Calculated properties

- In3Al2N4Sb (space group R3m, #160), at 1.5 GPa: r²SCAN DOS within ~0.2 eV of E_F 0.115 states/eV per atom
- RuPtP (space group F-43m, #216): MS1 DOS within ~0.2 eV of E_F 0.312 states/eV per atom, average electron speed at the Fermi level 9.267 10⁵ m/s
- PdNiPtSi2 (space group Pmc21, #26), +2.4% biaxial strain in the (100) plane: r²SCAN DOS within ~0.2 eV of E_F 0.193 states/eV per atom, E(ε) − E(0) 7.864 meV atom⁻¹, direction-averaged in-plane stress σ_ip (positive for tension) 3.985 GPa
- PbS (space group Pm-3m), at 3 GPa: r2SCAN+D3(BJ) DOS within ~0.2 eV of E_F 0.284 states/eV per atom, average electron speed at the Fermi level 4.746 10⁵ m/s
- Hf7Mo (space group I4/mmm): LAK DOS within ~0.2 eV of E_F 1.487 states/eV per atom
- VMnIr2 (space group P4/mmm, #123): PBEsol+SOC (remark: doubtful) DOS within ~0.2 eV of E_F 0.809 states/eV per atom, highest spin moment of any atom 2.067 μ_B, largest orbital moment magnitude on any atom 0.045 μ_B
- Ti3FeS6 (space group R-3, #148): vdW-DF3-opt1 DOS within ~0.2 eV of E_F 0.546 states/eV per atom
- copper monoxide (CuO) (space group R3m, #160), +1.6% biaxial strain in the (0001) plane: r²SCAN DOS within ~0.2 eV of E_F 1.225 states/eV per atom, E(ε) − E(0) 2.324 meV atom⁻¹, direction-averaged in-plane stress σ_ip (positive for tension) 2.243 GPa
- Hf3S4SeTe (space group P3m1), +1.6% biaxial strain in the (0001) plane: LAK DOS within ~0.2 eV of E_F 0.194 states/eV per atom
- ordered ScP0.5Sb0.5 (space group P63/mmc, #194): LDA DOS within ~0.2 eV of E_F 0.346 states/eV per atom, Hill-averaged shear modulus G_H 41.45 GPa, Hill Young's modulus E_H 107.9 GPa, c11 116.2 GPa, c12 59.48 GPa, c13 85.14 GPa
- TiSiGe (space group Amm2, #38): r2SCAN+SOC DOS within ~0.2 eV of E_F 0.249 states/eV per atom
- Fe3Ge (space group Pm-3m, #221), -2% uniaxial strain along [001]: PBEsol+SOC DOS within ~0.2 eV of E_F 0.776 states/eV per atom, highest spin moment of any atom 2.177 μ_B, largest orbital moment magnitude on any atom 0.056 μ_B [experiment: unstrained Fe3Ge (Pm-3m): ordered moment 2.2 μB (for Fe, by magnetisation measurements)]
- Zr3Rh2PdAlIn2 (space group Amm2, #38), +1% biaxial strain in the (001) plane: GGA-PBEsol DOS within ~0.2 eV of E_F 0.537 states/eV per atom, E(ε) − E(0) 2.351 meV atom⁻¹, direction-averaged in-plane stress σ_ip (positive for tension) 2.047 GPa
- PdO2F (space group C2221, #20), +1.5% biaxial strain in the (010) plane: OFR2 DOS within ~0.2 eV of E_F 0.492 states/eV per atom
- HfZrCSi (space group R3m, #160), on the lattice of HfTaCSi: GGA-PBEsol DOS within ~0.2 eV of E_F 0.304 states/eV per atom, average electron speed at the Fermi level 6.042 10⁵ m/s
- Os2Fe4GaSn (space group Amm2, #38), +2.4% biaxial strain in the (010) plane: LDA DOS within ~0.2 eV of E_F 1.091 states/eV per atom, spin polarization P close to the Fermi level -10.81 %, highest spin moment of any atom 2.168 μ_B
- LaCeNi2Bi2 (space group P-4m2, #115): r²SCAN DOS within ~0.2 eV of E_F 0.332 states/eV per atom, spin polarization P close to the Fermi level 66.97 %, highest spin moment of any atom 0.888 μ_B
- MoSi2-type Cr2Al, +0.5% uniaxial strain along [001]: LDA DOS within ~0.2 eV of E_F 0.831 states/eV per atom, average electron speed at the Fermi level 2.828 10⁵ m/s, E(ε) − E(0) 0.233 meV atom⁻¹, σ_uniaxial (tensile > 0) 1.258 GPa
- TiAu4 (space group I4/m, #87), +1% biaxial strain in the (001) plane: HSEsol (remark: doubtful: the average over energy may be far from the value at the Fermi level itself, and can even change the other way) DOS within ~0.2 eV of E_F 0.296 states/eV per atom
- CoCuAl2 (space group I4/mmm, #139), +2% uniaxial strain along [110], other dimensions held: TM DOS within ~0.2 eV of E_F 0.496 states/eV per atom
- LaYZn2Ga2 (space group P-3m1, #164), on the lattice of SrYZn2Ga2: GGA-PBEsol DOS within ~0.2 eV of E_F 0.546 states/eV per atom
- diiron nitride (Fe2N) (space group P-31m, #162): LDA DOS within ~0.2 eV of E_F 1.119 states/eV per atom, spin polarization P close to the Fermi level -45.04 %, highest spin moment of any atom 1.173 μ_B [experiment: Fe2N (Pbcn): ordered moment 0.06 μB (for Fe, average moment per Fe)]
- ZrAu2Al (space group P63/mmc, #194), -2.4% biaxial strain in the (0001) plane, other dimensions held: r²SCAN DOS within ~0.2 eV of E_F 0.518 states/eV per atom, E(ε) − E(0) 24.71 meV atom⁻¹, direction-averaged in-plane stress σ_ip (positive for tension) -9.420 GPa
- Fe3GaN (space group Cmcm), +1.5% biaxial strain in the (001) plane, other dimensions held: HSE06 DOS within ~0.2 eV of E_F 0.219 states/eV per atom, spin polarization P close to the Fermi level -14.22 %, highest spin moment of any atom 3.274 μ_B